Computed values

* thallium(I) bromide, nanosheet: LDA (remark: without LO-TO splitting) highest-frequency Γ mode without LO–TO splitting 124 cm-1
* CaNa2ZrS4 (space group Pc): SevenNet-l3i5 (machine-learned potential) polycrystalline shear modulus in the Voigt-Reuss-Hill approximation 24.30 GPa, Young's modulus E in the Hill approximation 62.69 GPa
* LuAP (space group R-3), fixed ScAlO3 cell: WC conduction-band effective mass 0.68 m_e
* FePt2Ni (space group P4/mmm), +3% biaxial (110) strain at constant perpendicular cell length: EAM (force field) strain energy Es 31.26 meV/atom, direction-averaged in-plane stress σip (positive for tension) 12.45 GPa
* Mg2SnSe3 (space group P-3m1): HSEsol theoretical minimum vertical band gap 1.356 eV
* Ga3N2As (space group I-4m2): GGA-PBEsol DOS near EF (about ±0.2 eV) 0.095 states/eV per atom
* KYZr2O6 (space group Amm2): GGA-PBE mean atomic volume 14.4 Å^3/atom
* aluminum: GGA-PBEsol c44 39.19 GPa, Poisson's ratio (Voigt–Reuss–Hill average) 0.314, isotropic aggregate VP 6.827 km/s, vt (polycrystal) 3.552 km/s, Debye temperature from elastic wave velocities 468.0 K [measured: C44 = 28.4 GPa (fcc, single crystal, 298 K), Poisson's ratio = 0.345 (293 K, isotropic aggregate), longitudinal speed of sound = 6300 m/s (293 K), transverse speed of sound = 3.13 km/s (at 5 MHz), Debye temperature = 394 K (moderate-temperature value)]
* LiNbS3 (space group R-3), -1.5% uniaxial strain along [1-100]: GGA-PBEsol orientationally averaged effective hole mass (harmonic average) 0.695 m_e, strain energy Es 1.037 meV/atom, σ (uniaxial, tension positive) -1.095 GPa
* Pd3AgCuIn (space group P3m1): MACE-MPA-0 (machine-learned potential) lowest zone-centre optic mode frequency (negative when imaginary) 73.59 cm-1
* rock-salt LaAs (space group Fm-3m), +4.5% biaxial strain in the (001) plane: revPBE lowest zone-centre optic mode frequency (negative when imaginary) 67.25 cm-1
* BAl5P6 (space group Cm): PET-OMAD-S (machine-learned potential) Debye temperature from elastic wave velocities 545.5 K
* Y2CoC4 (space group Ibam): GGA-PBE ΔEf -0.29 eV/atom
* Ba10InAl10Sb (space group Pmm2): MACE-MPA-0 (machine-learned potential) compression modulus 30 GPa
* ZrMoCN (space group R3m): GGA-PBE mean atomic volume 11.4 Å^3/atom
* Mg4SnSiO8 (space group P3m1), +1% [0001] uniaxial strain: LDA mean atomic volume 11.1 Å^3/atom
* B3N2As (space group P-6m2), fixed B3N2P cell: vdW-DF DOS near EF (about ±0.4 eV) 0.173 states/eV per atom
* Cu3Au-type LiAu3: GGA-PBE (remark: doubtful) DOS near EF (about ±0.2 eV) 0.274 states/eV per atom
* Fe3IrNi2B6 (space group Amm2): MACE-MPA-0 (machine-learned potential) (remark: without LO-TO splitting) highest-frequency Γ mode without LO–TO splitting 723 cm-1
* Au2PTe3I2 (space group Pm), (001)-plane biaxial strain: -1%: GGA-PBE largest Te–ligand distance in the first coordination shell 2.839 Å, strain perpendicular to the (001) plane 1.231 %
* GaTaO4 (space group P2/c), on the lattice of InTaO4: GGA-PBEsol lowest zone-centre optic mode frequency (negative when imaginary) 27.73 cm-1, direction-averaged optical dielectric constant 5.356, isotropically averaged refractive index n(λ → ∞) 2.314
* pyrochlore-type lanthanum zirconate: PET-OMat-S (machine-learned potential) mean atomic volume 14.5 Å^3/atom [measured: volume = 14.35 Å³/atom (diffraction)]
* Ga2S2Se (space group P-3m1), on the lattice of Sc2S2Se: PBE+D3(BJ) (remark: doubtful) ⟨dNN⟩ 2.391 Å
* GeSi3 (space group P3m1), +1.2% biaxial strain in the (0001) plane: GGA-PBE mean atomic volume 21.6 Å^3/atom
* wurtzite MgTe (space group P63mc), +3% uniaxial strain along [1-100]: GW (G0W0 from PBE) theoretical Eg 3.62 eV [measured: unstrained MgTe (β, wurtzite, P63mc): band gap = 3.49 eV (direct)]
* Rb4PtPdC4 (space group P-3m1), (0001)-plane biaxial strain: -1.5%: PET-MAD-S 1.6 (machine-learned potential) mean atomic volume 25.2 Å^3/atom
* ordered Si0.5Ge0.5 (space group Pmma), (010)-plane biaxial strain: +2%: GGA-PBEsol mean atomic volume 22.1 Å^3/atom
* ScGaSe2Te (space group R3m): optB88-vdW mean atomic volume 25.8 Å^3/atom
* ZnAl2O4 spinel (space group Fd-3m), +1.5% uniaxial strain along [111]: GGA-PBEsol strain energy Es 2.146 meV/atom, σ (uniaxial, tension positive) 5.046 GPa
* ordered Sn0.4Ge0.6Te (space group C2/m), (001)-plane biaxial strain: +1.5%: rev-vdW-DF2 mean atomic volume 30.9 Å^3/atom
* HfReS2Te2 (space group Imm2), (001)-plane biaxial strain: +2%: GGA-PBE mean atomic volume 25.5 Å^3/atom
* ordered Sn0.75Ge0.25O2 (space group P2): rSCAN theoretical minimum vertical band gap 2.080 eV